Computed values

OsRe<sub>4</sub>TiN<sub>2</sub> (P-6m2) was studied in GGA-PBEsol, where its density equals 17.58 g/cm³ and its states at Fermi level equals 0.44 per eV per atom. When YLiCs2Cl6 (Fm-3m) is measured, the band gap is 7.5 eV (estimate from optical spectroscopy). elpasolite YLiCs<sub>2</sub>Cl<sub>6</sub> was studied in HSE, where its calculated least direct gap equals 6.33 eV. Interstitial H in PaAl4 (Imma) was studied in r²SCAN, where its binding energy of one added H atom equals 0.08 eV, its volume that one added H atom takes up equals 1.5 Å³ and its change of the cell's net moment with one H atom added equals 0.00 μB. Al<sub>3</sub>CoO<sub>6</sub> (P2) was studied in HSE, where its calculated band gap equals 4.43 eV. Within a learned potential, on a structure that the potential relaxed and DFT didn't, ZrOs2Zn (Fm-3m) is found to have a volume by a learned potential, on a structure that it relaxed and DFT didn't of 15.56 Å³ per atom, a formation energy by a learned potential, on a structure that it relaxed and DFT didn't of -0.031 eV per atom and an energy above rivals by a learned potential, on a structure that it relaxed and DFT didn't of 300 meV per atom. Within HSE (33% exact exchange) defect energies in mass action, SnS, doped with 10^18.5 cm⁻³ Na, grown at 280 °C with anion share 1 (remark: an upper limit) is found to have a log10 of the compensating charge per cm³ of 12. ZrSBr (I-4m2) (no spin) was studied in r²SCAN, where its density equals 4.34 g/cm³, its cohesive energy equals 5.00 eV/atom and its states at Fermi level equals 0.132 per eV per atom. Within r²SCAN, AlBaSiH (P3m1) is found to have a formation energy of -0.55 eV per atom. Within GGA-PBE, Ir<sub>2</sub>YLa (Pmmn) is found to have a volume of 23.1 Å³ per atom. Within r²SCAN+rVV10, HgPt<sub>2</sub>Sc<sub>2</sub> (P4mm) is found to have a volume of 18.6 Å³ per atom. Within HSE06+D3, BeGa2Se4 (I-4) is found to have a net magnetic moment of 0.00 μB per atom. Within VASP (PBEsol with hybrid band edges), beryllium-doped GaAs with a dopant concentration of 10^20.4 cm⁻³, grown at 900 °C and anion share 0.5 (remark: in holes, at the solubility limit) is found to have a log10 of the doping limit per cm³ of 20.10. SiH3(CN) was studied in our DFT code (PBE-D3), where its lattice energy equals 64.7 kJ/mol, its molar volume equals 45.5 cm³/mol and its density equals 1.26 g/cm³. Within GGA-PBE, Heusler InPd<sub>2</sub>Y is found to have a formation energy of -0.82 eV per atom. Within r²SCAN, olivine-type Ca<sub>2</sub>SiSe<sub>4</sub> is found to have a formation energy of -1.55 eV per atom. BiLi<sub>3</sub>O<sub>3</sub> (R-3) was studied in r²SCAN, where its net magnetic moment equals 0.00 μB per atom. Within r²SCAN, RhCu6Au (Immm) is found to have a net magnetic moment of 0.00 μB per atom. Within B3LYP-D3(BJ) energies with OrbMol vibrations in transition-state theory, Ti(NMe2)4, 180 °C is found to have a log10 of the selectivity for oxide of 8.64. Pd<sub>6</sub>Ge<sub>2</sub>P (Pnma) was studied in r²SCAN, where its formation energy equals -0.49 eV per atom. AlLuCO (R-3m) was studied in HSE, where its calculated least direct gap equals 2.31 eV. Sr<sub>2</sub>OI<sub>2</sub> (Ibam) was studied in HSE, where its calculated least direct gap equals 4.45 eV. Within GGA-PBEsol, CuRh<sub>2</sub> (P-3m1) is found to have a formation energy of 0.04 eV per atom. Within r²SCAN, GdPt2 (Fd-3m) is found to have a density of 16.08 g/cm³, a cohesive energy of 6.27 eV/atom and a states at Fermi level of 0.48 per eV per atom. Within r²SCAN, Pb<sub>2</sub>Ni<sub>2</sub>HfSc (P-4m2) is found to have a density of 10.56 g/cm³, an energy above competing phases of 15 meV/atom, a cohesive energy of 4.65 eV/atom and a states at Fermi level of 0.64 per eV per atom. Within VASP (PBEsol), a crystal of CuInSe<sub>2</sub> grown at anion share 1, copper share 0.76 and a temperature of 600 °C, with lithium doping of 10^18 per cm³ (remark: a lower limit) is found to have a log10 of the solubility per cm³ of 21.50. Al<sub>2</sub>SrSi<sub>2</sub>(11-20) surface (P-3m1) was studied in r²SCAN, where its surface energy equals 0.84 J/m². In the lab, Na4SiO4 (P-1) shows a formation enthalpy of -503.5 kcal/mol (298 K). Within r²SCAN, Na<sub>4</sub>SiO<sub>4</sub> (P-42<sub>1</sub>c) is found to have a formation energy of -2.23 eV per atom. NiMgPr<sub>4</sub>(111) surface (F-43m) (alternative termination, non-spin-polarized) was studied in r²SCAN, where its surface energy equals 0.96 J/m². Rh<sub>3</sub>Tc<sub>3</sub>CaP<sub>4</sub> (P-6m2) was studied in GGA-PBEsol, where its density equals 8.31 g/cm³ and its states at Fermi level equals 0.55 per eV per atom. Within DD-r²SCANH with spin-orbit coupling, rhombohedral cesium lithium scandium bromide (Cs<sub>2</sub>LiScBr<sub>6</sub>) (R-3m) is found to have a calculated band gap of 5.79 eV. Ag<sub>4</sub>BaS<sub>3</sub> (P-1) was studied in r²SCAN+rVV10, where its net magnetic moment equals 0.00 μB per atom. Within our DFT code (PBEsol), Al2O3: α-Al2O3 with 1 Hf, 2 O and 1 H added, and 1 Al removed, in charge state +2, structure f24704 is found to have an energy from the start of 1.03 eV.